DFT results

Q: What does PET-OMAD-S (machine-learned potential) give for YZnPb (P6₃/mmc)?
A: The bulk modulus is 60 GPa.

Task: estimate the PET-OMat-S (machine-learned potential) result for Ta₃CuAu₂Zn₆ (Cmmm).
Answer: volume 16 Å³/atom

Measurements on PbO2 (Pbcn) find a = 4.947, b = 5.951, c = 5.497 Å (diffraction, on the paper's own axes). Measurements on unstrained PbO2 (α (columbite), Pbcn) find a density of 9.8 g/cm³ (X-ray).
Task: estimate the r2SCAN result for scrutinyite (PbO₂) (+1.6% uniaxial strain along [001]).
Answer: lattice constant a 5.009 Å, lattice constant b 5.954 Å, lattice constant c 5.577 Å, density 9.552 g/cm³, mean distance to the nearest neighbour 2.143 Å and shortest distance from O to its first shell of neighbours 2.143 Å

Task: estimate the r2SCAN+SOC result for PdPtB (P2/m) (+0.75% biaxial strain in the (001) plane).
Answer: density of states within about 0.2 eV of the Fermi level 0.264 states/eV per atom

Task: estimate the PET-OMat-S (machine-learned potential) result for MgHg₂ZnSe₄ (R3m).
Answer: formation energy -0.6 eV/atom

Q: What does HSE06 give for epsilon-Co₃N?
A: The magnetic moment is 1.0 μB/atom.

Task: estimate the LDA+U result for GdCoGe₃ (I4mm).
Answer: calculated band gap 0.0 eV

Task: estimate the HSE06 result for CaCu₂VS₄ (I4̄2m) (at 3 GPa).
Answer: largest spin moment on one atom 1.093 μB

Task: estimate the PBEsol result for Hf₆CrSn₂ (P6̄2m) (+3.6% biaxial strain in the (10-10) plane).
Answer: reflectance at 589 nm 51.41 %, refractive index at 589 nm 3.462, refractive index at 193 nm 1.697 and extinction coefficient at 193 nm 2.345

Q: What does r2SCAN give for ZnBH5 (C2/c)?
A: The formation energy is 0.0 eV/atom.

Q: What does LDA give for V₃PdN (Pm3̄m)?
A: The formation energy is -0.8 eV/atom.

Task: estimate the r2SCAN result for Ti₂Cu₇ (Fmmm) (on the lattice of Ti2Co7).
Answer: bulk modulus 203 GPa

Q: What does HSE06 give for TiGeO₄ (I4̄m2)?
A: The onset of strong absorption (10 per μm) is 4.604 eV, the reflectance at 589 nm is 12.98 %, the refractive index at 589 nm is 2.126, the extinction coefficient at 589 nm is 0.000, the refractive index at 193 nm is 2.046 and the extinction coefficient at 193 nm is 1.035.

Task: estimate the SevenNet-0 (machine-learned potential) result for SrHOI (P63mc).
Answer: elastic constant C44 8.29 GPa, Poisson's ratio (Hill average) 0.316, longitudinal speed of sound in a polycrystal 3.451 km/s, transverse speed of sound in a polycrystal 1.789 km/s and elastic Debye temperature 208.3 K

Q: What does r2SCAN give for BeMg₃S₂Se₂ (R3m) (-0.75% biaxial strain in the (10-10) plane)?
A: The hole mass (harmonic mean over directions) is 0.671 m_e, the energy relative to the unstrained cell is 0.703 meV/atom and the mean in-plane stress, positive in tension is -0.657 GPa.

Task: estimate the MACE-MPA-0 (machine-learned potential) result for V5RhZn2 (P-4m2).
Answer: formation energy -0.1 eV/atom

Q: What does r2SCAN+D3(BJ) give for SbB2NAs2 (Imm2)?
A: The volume is 15 Å³/atom.

Q: What does r2SCAN give for Mo₃MnAl₂C₂ (P3m1)?
A: The density is 6.833 g/cm³, the mean distance to the nearest neighbour is 2.240 Å, the lattice constant a is 2.986 Å, the lattice constant c is 13.24 Å and the mean distance from the Al site to its first shell of neighbours is 2.941 Å.

Q: What does SevenNet-l3i5+D3(BJ) (machine-learned potential) give for Sr₄PSbICl (P1̄) (P-1 order)?
A: The transverse speed of sound in a polycrystal is 1.788 km/s and the elastic Debye temperature is 183.0 K.

Q: What does r2SCAN give for Mn14CrCo (P4/mmm) (at 12 GPa)?
A: The change in volume is -3.587 %.

Task: estimate the PBEsol result for FeCo2Ni9 (P4/mmm) (remark: without LO-TO splitting).
Answer: highest zone-center phonon 291 cm-1

Task: estimate the HSE06 result for WIr₂ (C2/m).
Answer: volume 14 Å³/atom

Task: estimate the r2SCAN0 result for CH₃Cl (Cmc2₁).
Answer: calculated band gap 8.2 eV

Task: estimate the TM result for Nb₄SiC₃ (P6₃/mmc) (on the lattice of Nb4GaC3).
Answer: density of states within about 0.4 eV of the Fermi level 0.473 states/eV per atom

Task: estimate the LDA result for Fe₂Au₆Cu (C2/m) (remark: doubtful: it includes the strain energy of another functional's geometry).
Answer: formation energy 0.1 eV/atom

Task: estimate the WC result for TiPt₅P (P4/mmm) (+3% biaxial strain in the (001) plane).
Answer: density of states within about 0.2 eV of the Fermi level 0.685 states/eV per atom

Task: estimate the r2SCAN result for Sc₆MgZnO₂ (Fm3̄m).
Answer: calculated band gap 0.0 eV

Task: estimate the PBEsol result for CaNb2S6 (C2/m) (-3% uniaxial strain along [100]).
Answer: volume 23 Å³/atom

Q: What does PET-OMat-S (machine-learned potential) give for Pt₂Ni₂AgRu₃ (P1)?
A: The bulk modulus is 216 GPa.

Task: estimate the rigid-ion Morse (force field) result for SrCu₂O₂ (I4₁/amd) (+1% biaxial strain in the (001) plane) (remark: doubtful: it relaxed to a cell whose proportions differ from the given one's by over 8%).
Answer: volume 14 Å³/atom

Q: What does PBEsol give for Ga₂SbPAs₂ (Imm2) (on the lattice of Ga2AlPAs2)?
A: The calculated band gap is 0.0 eV.

Experiment gives unstrained La2NiO4 (phase not stated) an ordered moment of 1.68 μB (for Ni, neutron diffraction).
Task: estimate the r2SCAN result for La₂NiO₄ (I4/mmm) (+1% biaxial strain in the (001) plane).
Answer: density of states within about 0.2 eV of the Fermi level 0.020 states/eV per atom, largest spin moment on one atom 1.666 μB, energy relative to the unstrained cell 1.713 meV/atom and mean in-plane stress, positive in tension 2.448 GPa